Calculated properties

Calculations on rock-salt hafnium nitride (+1% biaxial strain in the (111) plane) with PET-OMat-S (machine-learned potential) yield a volume of 11.8 Å³ per atom. As measured, unstrained HfN (Fm-3m) has a volume of 11.53 Å³/atom (diffraction).
With GGA-PBEsol, we obtain for HfSn3Zr4N2 in Fmmm a volume of 18.9 Å³ per atom.
With HSE, we obtain for MgTiCu2 in Fm-3m a volume of 14.6 Å³ per atom.
With B3LYP, we obtain for Cd2SnGeN4 in I-4 a volume of 14.7 Å³ per atom.
Calculations on NiAu3 in P6_3/mmc with vdW-DF-C09 yield a volume of 15.6 Å³ per atom.
With HSE, we obtain for Zr3N2 in R-3c a volume of 14.3 Å³ per atom.
Calculations on KAgB2O4 in Cm with GGA-PBEsol yield a volume of 15.1 Å³ per atom.
With GGA-PBEsol, we obtain for In2Ga3Sb2As3 in Imm2 a volume of 27.2 Å³ per atom.
With rev-vdW-DF2, we obtain for WTi2Pt in P4/mmm a volume of 15.5 Å³ per atom.
Calculations on Al6MoWCo4 in I4/mmm with r²SCAN yield a volume of 12.6 Å³ per atom.
With PET-OMat-S (machine-learned potential), we obtain for MnFeNiGa in Imm2 a volume of 11.9 Å³ per atom.
Calculations on Zr4W in I4/m with r2SCAN+rVV10 yield a volume of 21.4 Å³ per atom.